CaCo2P2 (P4/nmm); DFT (r2SCAN) (remark: the magnetic order is undecided); largest atomic moment: 0.71 μB; magnetisation: 0.00 T; size of the spin polarisation at Fermi level: 0.00 %; lead of parallel spins over the best other order: 0.0 meV per magnetic atom; vs measured: CaCo2P2 (collapsed tetragonal, I4/mmm): ordered moment 0.32 μB (powder, for Co, neutron diffraction)
BaS2 (I4/mcm); HSEsol; calculated least direct gap: 2.49 eV; calculated band gap with spin-orbit coupling: 2.14 eV; density: 4.19 g/cm³; energy above competing phases: 30 meV/atom; vs measured: BaS2 (C2/c): band gap 2.72 eV (nanostructure, diffuse reflectance); BaS2 (YbS2 type, C2/c): density 3.84 g/cm³ (single crystal, X-ray density, X-ray diffraction)
C42H22O2N6S8 (P-1); rev-vdW-DF2; net moment: 0.00 μB/atom
NaAgF4 (I4/mcm); DFT (r2SCAN); energy of formation: -1.91 eV/atom